Simulation summary

1. InSb (Immm): DFT (LDA) density of states N(E) averaged over approximately EF ± 0.4 eV 0.416 states/eV per atom
2. GeBi2Se2Te2 (Imm2): revTPSS (remark: doubtful: the gap is so narrow that the bands may be crossed or inverted) calculated smallest direct gap 0.056 eV
3. AgSbS2 (Pmmm), +0.8% equibiaxial strain in (001): PET-OMat-S (machine-learned potential) atomic volume 25.5 Å³ per atom; vs measured: unstrained AgSbS2 (C2/c): volume 23.17 Å³/atom (diffraction)
4. TiCo2Pd (P4mm): DFT-PBEsol (remark: doubtful: it includes the strain energy of another functional's geometry) ΔEf -0.16 eV per atom